Calculated properties

Calculations on the (0 0 1) surface of orthorhombic HfCoGe (Pnma, No. 62) (14.2 Å thick film) with HSE yield a theoretical E<sub>g</sub> of 0.00 eV.
Measurements on Ta6Zn7 (R-3m) find a = 5.035, c = 27.528 Å (cell quoted from ICSD entry 652935). With r²SCAN, we obtain for rhombohedral Ta<sub>6</sub>Zn<sub>7</sub> (R-3m, No. 166) a lattice constant a of 5.016 Å, a c-axis lattice parameter of 27.30 Å, a crystal density of 12.92 g/cm³, an average distance from each atom to its closest neighbor of 2.592 Å and a minimum distance between any two atoms of 2.469 Å.
With HSE, we obtain for a neutral Cu interstitial in monoclinic Cd<sub>2</sub>SeTe (Pm, No. 6) (24-atom host supercell, chemical potentials taken from the elemental phases) (remark: doubtful: it includes the strain energy of another functional's geometry) an E<sub>form</sub> of 1.75 eV.
Calculations on monoclinic Sr<sub>4</sub>FeCo<sub>3</sub>N<sub>8</sub> (Cm, No. 8) with PBEsol+DMFT yield a largest paramagnetic-state d-shell local moment at long times of 0.422 μB, a maximum equal-time d-shell moment of 1.896 μB and a quasiparticle mass enhancement factor m*/m<sub>b</sub> of 1.318.
Calculations on a neutral O vacancy (site 3 of 12) in triclinic molybdic oxide (P1, No. 1) (supercell of 32 atoms, under molybdenum-rich conditions) with HSE (remark: doubtful: it includes the strain energy of another functional's geometry) yield an E<sub>form</sub> of 1.16 eV.
Calculations on the (11-20) surface of trigonal In<sub>4</sub>P<sub>3</sub>As (P3m1, No. 156) (10.5 Å thick film) with GGA-PBEsol yield a VBM depth below vacuum of 5.23 eV.
Calculations on Rh substituting for Al in A15 Nb3Al (Pm-3n) (1 in 8) with r²SCAN+SOC yield a substitution energy of -0.63 eV.
With GGA-PBEsol, we obtain for Re at the Ti position in A15 Ti<sub>3</sub>Ir (1-in-24 replacement) a substitution energy of -0.41 eV.
Calculations on triclinic Ag<sub>2</sub>SnGeSi<sub>2</sub>P<sub>6</sub> (P1, No. 1) with DFT-LDA (remark: doubtful: it includes the strain energy of another functional's geometry) yield a formation energy from the elements of -0.04 eV atom⁻¹.
Calculations on orthorhombic KSrCaBiO<sub>5</sub> (Imm2, No. 44) with GGA-PBEsol yield an average volume per atom of 16.1 Å3/atom.
Calculations on the (10-10) surface of Sc3Ru2Ir (P-3m1) (11.7 Å film) with HSEsol (remark: doubtful: it includes the strain energy of another functional's geometry) yield a surface energy per unit area of 2.48 J/m^2.
Calculations on Rh4CuNi3Al4 (Amm2) with SevenNet-l3i5 (machine-learned potential) yield a Voigt–Reuss–Hill shear modulus of 12.90 GPa, a VRH-averaged elastic modulus E of 37.34 GPa, a highest Γ-point phonon frequency of the simulation cell of 427.1 cm-1, an isotropic Poisson ratio (VRH) of 0.447, a polycrystalline longitudinal sound velocity of 4.475 km/s and a polycrystalline transverse sound velocity of 1.384 km/s.